Calculated properties

Compound  Space group  System  Theory  Mean atomic volume [A^3/atom]  expt.
Rb<sub>3</sub>SeTaTe<sub>3</sub>  R3m, no. 160  -  DFT (r2SCAN)  42.2  -
Cu2GaAlO4  P-3m1  +0.8% biaxial strain in the (0001) plane  optB88-vdW  10.8  -
GeO<sub>2</sub>  C2/m, no. 12  +1% uniaxial strain along [001]  DFT (r2SCAN)  21.6  unstrained GeO2 (P42/mnm): volume 9.20 Å³/atom (diffraction)
AlRh  P2<sub>1</sub>3, no. 198  -  DFT (r2SCAN)  13.7  -
orthorhombic Bi2Se3  Pnma  +0.75% uniaxial strain along [010]  PET-OMat-S (machine-learned potential)  30.4  unstrained Bi2Se3 (Pnma): volume 28.11 Å³/atom (diffraction)
In2AsPO6  R3m  -  DFT (r2SCAN)  15.6  -
Ga<sub>5</sub>O<sub>12</sub>Y<sub>3</sub>  Ia-3d, no. 230  -  r²SCANh  11.5  volume 11.55 Å³/atom (diffraction)
L12 TiIr3  Pm-3m  at 6 GPa  WC  13.9  TiIr3 (Pm-3m) at ambient pressure: volume 14.21 Å³/atom (diffraction)
Cl<sub>4</sub>CsH<sub>2</sub>K  I422, no. 97  -  OFR2  26.0  -
Nb<sub>3</sub>Ni<sub>4</sub>  I4/mmm, no. 139  -  DFT (r2SCAN)  13.8  -
AgMgPt<sub>3</sub>Si  R3m, no. 160  -  r²SCAN+D3(BJ)  15.8  -
NbIr4Al  F-43m  -  DFT (LDA)  15.6  -
Mn3Cr3Ge2  R32  -  DFT-PBEsol  11.3  -
CoNi<sub>3</sub>Si<sub>4</sub>V<sub>4</sub>  Pmm2, no. 25  -  DFT (r2SCAN)  13.4  -
Ta6FeP2  P-62m  -  AM05  15.3  -
AgLi<sub>3</sub>Se<sub>8</sub>Y<sub>4</sub>  P-3m1, no. 164  -  DFT (r2SCAN)  23.6  -
CO2  P42/mnm  -  DFT (LDA)  12.0  CO2 (Pa-3): volume 14.82 Å³/atom (150 K, diffraction)
Al<sub>3</sub>Co<sub>2</sub>Ni  P4/mmm, no. 123  -  PET-OMat-S (machine-learned potential)  11.8  -
Al<sub>2</sub>Cu<sub>3</sub>W  P6<sub>3</sub>/mmc, no. 194  -  DFT (r2SCAN)  13.2  -
Ca<sub>2</sub>HgO<sub>3</sub>  P-3m1, no. 164  -  PBEsol+D3(BJ)  13.4  -
La<sub>3</sub>Mg<sub>4</sub>Sc  P4/mmm, no. 123  -  SevenNet-l3i5 (machine-learned potential)  29.3  -
FeO<sub>6</sub>RuSb<sub>2</sub>  Cm, no. 8  -  DFT (r2SCAN)  13.4  -
Ba<sub>2</sub>CoO<sub>6</sub>W  Fm-3m, no. 225  -  DFT (r2SCAN)  13.2  volume 13.30 Å³/atom (diffraction)
Al<sub>6</sub>AuNiPt<sub>2</sub>  P3m1, no. 156  -  EAM (force field)  16.8  -